VASP (PBEsol) gives GaP subjected to +0.6% strain with Mg impurities at a density of 1.5×10¹³ cm⁻³ (remark: the next with an even envelope) a separation from the next energy level of 31.2 meV.

r2SCAN+rVV10 gives YCBr (C2/m, no. 12) an interlayer sliding barrier of 0.96 meV Å⁻² and an interlayer sliding barrier (at the harder gap if there are two) of 0.96 meV Å⁻².

DFT-r2SCAN gives Ta4SiSb2 (I4/mcm, no. 140) a net magnetic moment μ of 0.00 μ_B/atom.

r2SCAN+rVV10 gives SnBaI (P-3m1, no. 164) an atomic volume of 42.3 Å^3/atom.

DFT-r2SCAN gives Hg3B2O6 (R-3c, no. 167) an atomic volume of 14.0 Å^3/atom. As measured, it has a volume of 13.55 Å³/atom (293 K, diffraction).

HSE06 configuration-coordinate curves, with band edges from PBE+U shifted to HSE06 predicts that the calcium–phosphorus complex in 8 nm thick Al2Ga18In16N36 has an electron capture barrier of 0.221 eV.

r2SCAN+rVV10 gives the (001) surface of CsRu2P2 (I4/mmm) (another cut) a γ_surf of 0.75 J/m².

DFT-r2SCAN predicts that tetragonal MgBa2Si2O7 has a calculated bandgap of 5.20 eV. Measurements on MgBa2Si2O7 (phase not stated) find a band gap of 7.44 eV (approximate, host of Eu-doped phosphor, photoluminescence excitation).